First-principles data

According to DFT (r2SCAN), Ca3LaAl8 (R3m, rhombohedral) has a density of states within about 0.4 eV of the Fermi level of 0.485 states/eV per atom.

At the DFT-LDA level, the (001) Y3Cu4Si2 surface (C2/m, monoclinic) (7.7 Å film) shows a density of states within about 0.2 eV of the Fermi level of 0.527 states/eV per atom.

According to HISS, the (10-10) CoIn8 surface (P-62m, hexagonal) (20.2 Å film) has a calculated band gap of 0.00 eV.

According to HISS, MgVO2 (C2/m, monoclinic) has a calculated widest gap near the Fermi level of 4.324 eV, a calculated gap between filled and empty levels of 4.324 eV and a largest spin moment on one atom of 2.401 μB.

At the DFT (r2SCAN) level, a (110) film of SrSc4Zn5 (about 7 Å thick (on the ordered crystal's own axes)) shows a density of states within about 0.2 eV of the Fermi level of 0.781 states/eV per atom.

At the DFT (r2SCAN) level, a neutral vacant copper site in Ir4CuGa3 (I4/mmm, tetragonal) (32-atom cell) shows a mean outward shift of the defect site's first shell of neighbours of -0.033 Å and a largest shift of a host atom of 0.065 Å.

According to DFT-LDA, the (100) BaAgGaGe2 surface (I-4m2, tetragonal) (6.9 Å film) has a calculated band gap of 0.00 eV.

At the DFT (r2SCAN) level, the (110) SrCaSi surface (F-43m, cubic) (12.9 Å film) shows an electron affinity of 2.64 eV.

According to MVS, Ba2SiS5 (Cm, monoclinic) has a hole mass (harmonic mean over directions) of 1.016 m_e.

At the DFT (r2SCAN) level, an oxygen dopant on a nitrogen site (site 1 of 2) in CaSiN2 (Pna21, orthorhombic) (1 in 16) shows a calculated widest gap near the Fermi level of 3.654 eV and a calculated gap between filled and empty levels of 0.000 eV. When undoped CaSiN2 (Pbca) is measured, the optical gap is 4.5 eV (at an unstated temperature, by diffuse reflectance).

At the r2SCAN+SOC level, the (100) surface of WRh2Cu (I4/mmm) (7.7 Å film) shows a density of states within about 0.2 eV of the Fermi level of 0.949 states/eV per atom.

According to DFT (r2SCAN), Ba4Se2IBr (P2/m, monoclinic) has a density of states within about 0.4 eV of the Fermi level of 0.447 states/eV per atom.

At the DFT (r2SCAN) level, the (100) MgIrGe surface (P4/nmm, tetragonal) (10.2 Å film) shows a surface energy of 1.34 J/m2.

According to r2SCAN+SOC, the (110) HfAuAg surface (P4/mmm, tetragonal) (9.9 Å film) has a density of states within about 0.2 eV of the Fermi level of 0.413 states/eV per atom.

At the DFT (PBEsol) level, a neutral vacant rubidium site in CsRbAgSb (P21/m, monoclinic) (32-atom cell) shows a mean outward shift of the defect site's first shell of neighbours of -0.027 Å and a largest shift of a host atom of 0.735 Å.

According to DFT (r2SCAN), NaAg3S2 (Fd-3m, cubic) has an energy of formation of -0.47 eV/atom.

According to DFT (PBEsol), CsSbCl6 (R-3, rhombohedral) has a calculated widest gap near the Fermi level of 3.161 eV and a calculated gap between filled and empty levels of 1.936 eV.

According to evGW@r2SCAN, a cobalt dopant on a magnesium site in chalcopyrite MgGeAs2 (1 in 8) (remark: doubtful: the step to a band edge, which was taken from another method's bands, may not hold here) has a calculated widest gap near the Fermi level of 1.206 eV and a calculated gap between filled and empty levels of 1.206 eV.

According to AM05, a 2D sheet of TiCl3 has a largest spin moment on one atom of 0.914 μB.

According to r2SCAN+rVV10, Mn (P63/mmc) has a density of states within about 0.4 eV of the Fermi level of 1.237 states/eV per atom.

According to rVV10, a 2D sheet of RaGa2Br6 (R3, rhombohedral) (1 layer) has an electron affinity of 3.93 eV.

According to SevenNet-0 (machine-learned potential), ZrCrB (P4/nmm, tetragonal) has an energy of formation of -0.43 eV/atom.

At the DFT (r2SCAN) level, La4Pt3Cu (Pmm2) shows a density of states within about 0.4 eV of the Fermi level of 0.777 states/eV per atom.

At the PBEsol+D3(BJ) level, the (0001) Li3As surface (P63/mmc, hexagonal) (7.8 Å film) shows an ionization energy of 2.61 eV.

According to rVV10, Si substituting for Ga in Pt3GaO8 (R-3m) (1 in 4) has a density of states within about 0.4 eV of the Fermi level of 0.582 states/eV per atom.

At the r2SCAN+D3(BJ) level, HfTa2Te6 (C2/m, monoclinic) shows a lattice constant a of 15.06 Å, a lattice constant b of 3.763 Å, a lattice constant c of 9.517 Å, a density of 8.589 g/cm³, a mean distance to the nearest neighbour of 2.794 Å and a β of the conventional cell of 110.6 °.

At the hybrid DFT (HSE06) level, NbB4 (C2/m, monoclinic) shows a density of states within about 0.4 eV of the Fermi level of 0.239 states/eV per atom, a shear modulus (Hill average) of 209.3 GPa, a Young's modulus (Hill average) of 495.1 GPa, a Poisson's ratio (Hill average) of 0.183, a longitudinal speed of sound in a polycrystal of 10.36 km/s and a transverse speed of sound in a polycrystal of 6.451 km/s.

According to r2SCAN+D4, a neutral vacant indium site (site 1 of 6) in In6NPAs4 (Pm, monoclinic) (24-atom cell) (remark: doubtful: the moment doesn't fit the electron count, so bands are partly filled on this k-mesh) has a net spin moment of the cell of 0.779 μB and a largest spin moment on one atom of 0.259 μB.

At the DFT (PBEsol) level, a neutral In vacancy (site 4 of 4) in In4Ga3As7 (P1) (28-atom cell, from the pure elements) shows a defect formation energy of 2.99 eV.

According to hybrid DFT (HSE06), a niobium dopant on a strontium site (10-fold site) in Sr3V2O8 (R-3m, rhombohedral) (1 in 6) has a calculated widest gap near the Fermi level of 2.217 eV, a calculated gap between filled and empty levels of 1.277 eV, a net spin moment of the cell of 3 μB and a largest spin moment on one atom of 1.584 μB. In experiments on undoped Sr3V2O8 (R-3m), the band gap is 3.75 eV (powder, UV-vis diffuse reflectance).

At the HSE12s+SOC level, a 2D sheet of FeC6Sn2N6 (P-3, trigonal) (1 layer) shows an ionization energy of 6.71 eV.

According to DFT (PBEsol), the (010) Sc4FeTe surface (C2/c, monoclinic) (12.1 Å film) has a work function of 3.29 eV.